DFT results

Q: What does hybrid DFT (HSE06) give for ordered Sr0.25Ca0.75O [C2/m]?
A: The computed VBM–CBM gap is 5.13 eV.

Task: estimate the HSE06+D3 result for Ta3TeI7 [P6_3mc].
Answer: computed VBM–CBM gap 1.20 eV

Task: estimate the r2SCANh result for Ti7GeNb8Sb8O48 [P1].
Answer: computed VBM–CBM gap 3.32 eV

Task: estimate the hybrid DFT (HSE06) result for BaBi2Nb2O9 [Fmm2].
Answer: computed VBM–CBM gap 3.82 eV
In experiments on BaBi2Nb2O9 (tetragonal, I4/mmm), the band gap is 3.3 eV.

Q: What does r2SCAN+rVV10 give for HfZr2N2H [P-3m1]?
A: The computed VBM–CBM gap is 0.00 eV.

Task: estimate the hybrid DFT (HSE06) result for CuAuAl2O4 [P-6m2].
Answer: computed VBM–CBM gap 2.22 eV

Task: estimate the hybrid DFT (HSE06) result for Pb4Hf3TeO13 [R3m].
Answer: computed VBM–CBM gap 2.57 eV

Task: estimate the DFT (r2SCAN) result for Ba4Mn3O10 [Cmce].
Answer: computed VBM–CBM gap 2.24 eV

Task: estimate the DFT (r2SCAN) result for In6TeO12 [R-3].
Answer: computed VBM–CBM gap 1.92 eV

Task: estimate the HSE06 with spin-orbit coupling result for AgBiTe2 [R-3m].
Answer: computed VBM–CBM gap 0.14 eV
As measured, AgBiTe2 (rocksalt (B1), Fm-3m) has a band gap of 0.3 eV.

Task: estimate the hybrid DFT (HSE06) result for Rb2Zn3S4 [Ibam].
Answer: computed VBM–CBM gap 3.83 eV

Q: What does G0W0 with spin-orbit coupling give for ZrSnO4 [P2/c]?
A: The computed VBM–CBM gap is 5.74 eV.

Q: What does hybrid DFT (HSE06) give for Bi3InO6 [Ia-3]?
A: The computed VBM–CBM gap is 3.40 eV.

Q: What does hybrid DFT (HSE06) give for Mg2InSbN4 [Pmn2_1]?
A: The computed VBM–CBM gap is 2.28 eV.

Task: estimate the hybrid DFT (HSE06) result for ordered GeSe0.5S0.5 [Pmc2_1].
Answer: computed VBM–CBM gap 1.60 eV
Experimentally, GeSe0.5S0.5 (alloy, Pnma) has a band gap of 1.28 eV (optical absorption).

Task: estimate the DD-RSH-CAM with spin-orbit coupling result for Sr2Bi2S5 [P-3m1].
Answer: computed VBM–CBM gap 1.41 eV